DFT results

With HSEsol, we obtain for cubic TbN (terbium nitride) (space group No. 225) a C33 of 372 GPa, a C44 of 131 GPa and a C66 of 131 GPa.
Calculations on chalcopyrite cadmium tin arsenide with PBE0 yield a C33 of 78.9 GPa, a C44 of 37.6 GPa and a C66 of 35.9 GPa.
Calculations on CTGS (CTGS) with BEEF-vdW yield a C33 of 200 GPa, a C44 of 24.0 GPa and a C66 of 39.6 GPa. Experimentally, it has a C33 of 218.3 GPa (4.2 K, ultrasonic pulse-echo), a C44 of 41.7 GPa (296 K, at constant electric field) and a C66 of 44.2 GPa (langasite type, single crystal, 298 K, resonance-antiresonance).
Calculations on A7 antimony with rev-vdW-DF2 yield a C33 of 42.2 GPa, a C44 of 33.7 GPa and a C66 of 35.8 GPa. In the lab, it shows a C33 of 45 GPa (single crystal, 295 K), a C44 of 39.3 GPa (single crystal, 295 K) and a C66 of 34.2 GPa (single crystal, ultrasonic pulse echo).
Calculations on CuH (space group P63mc) with PBE+D3 yield a C33 of 175 GPa, a C44 of 37.2 GPa and a C66 of 34.8 GPa.
Calculations on Nb₄AlC₃ MAX phase with PBE0 yield a C33 of 368 GPa, a C44 of 182 GPa and a C66 of 174 GPa.
With vdW-DF-cx, we obtain for cubic niobium nitride a C33 of 736 GPa, a C44 of 75.6 GPa and a C66 of 75.6 GPa. As measured, it has a C44 of 117 GPa (295 K, neutron scattering).
Calculations on C16 copper dialuminide with RPBE yield a C33 of 166 GPa, a C44 of 25.0 GPa and a C66 of 39.4 GPa.
With r2SCANh, we obtain for AlB2-type TiB2 (space group P6/mmm) a C33 of 480 GPa, a C44 of 274 GPa and a C66 of 312 GPa. Experimentally, it has a C33 of 440 GPa (single crystal), a C44 of 250 GPa (hexagonal, single crystal, 298 K) and a C66 of 302.7 GPa (resonant ultrasound spectroscopy).
Calculations on rock-salt silver bromide with optB86b-vdW yield a C33 of 72.6 GPa, a C44 of 6.3 GPa and a C66 of 6.3 GPa. In experiments on it, the C44 is 7.2 GPa (300 K).
Calculations on cubic strontium germanate with r2SCAN+rVV10 yield a C33 of 343 GPa, a C44 of 166 GPa and a C66 of 166 GPa.
With revPBE+D3, we obtain for scandium aluminate perovskite a C33 of 383 GPa, a C44 of 121 GPa and a C66 of 158 GPa.
Calculations on zircon (ZrSiO₄) with RPBE yield a C33 of 421 GPa, a C44 of 94.7 GPa and a C66 of 47.0 GPa. As measured, it has a C33 of 489.6 GPa (zircon), a C44 of 113.3 GPa (zircon) and a C66 of 48.5 GPa (zircon, single crystal, nonmetamict).
Calculations on V6O13 (space group C2/m) with revPBE+D3 yield a C33 of 236 GPa, a C44 of 59.1 GPa and a C66 of 50.2 GPa.
With r2SCAN+rVV10, we obtain for SmAlO3 (space group Pnma) a C33 of 417 GPa, a C44 of 154 GPa and a C66 of 149 GPa.
Calculations on zinc-blende CdS (space group F-43m) with optB88-vdW yield a C33 of 67.8 GPa, a C44 of 23.7 GPa and a C66 of 23.7 GPa.
Calculations on tetragonal CeVO₄ (cerium vanadate) (space group No. 141) with DFT-r2SCAN yield a C33 of 286 GPa, a C44 of 38.9 GPa and a C66 of 7.8 GPa.
Calculations on α-tantalum with RPBE yield a C33 of 253 GPa, a C44 of 75.3 GPa and a C66 of 75.3 GPa. Experiment gives it a C44 of 81.8 GPa (single crystal, 298 K, adiabatic).
Calculations on C15 NbCr₂ with DFT (LDA) yield a C33 of 330 GPa, a C44 of 63.6 GPa and a C66 of 63.6 GPa.
Calculations on manganese metasilicate clinopyroxene with rev-vdW-DF2 yield a C33 of 234 GPa, a C44 of 52.2 GPa and a C66 of 39.2 GPa.
With DFT (LDA), we obtain for monoclinic BeAlSiO₄(OH) (space group No. 14) a C33 of 322 GPa, a C44 of 105 GPa and a C66 of 80.2 GPa.
With DFT-r2SCAN, we obtain for monoclinic LaPO₄ (lanthanum phosphate) (space group No. 14) a C33 of 183 GPa, a C44 of 46.8 GPa and a C66 of 47.2 GPa.
With DFT (LDA), we obtain for titanite-type CaSi₂O₅ (space group No. 15) a C33 of 378 GPa, a C44 of 24.5 GPa and a C66 of 94.3 GPa.
With PBE+D3, we obtain for monoclinic Ca₄LaO(BO₃)₃ (lanthanum calcium oxyborate) (space group No. 8) a C33 of 153 GPa, a C44 of 31.2 GPa and a C66 of 45.4 GPa.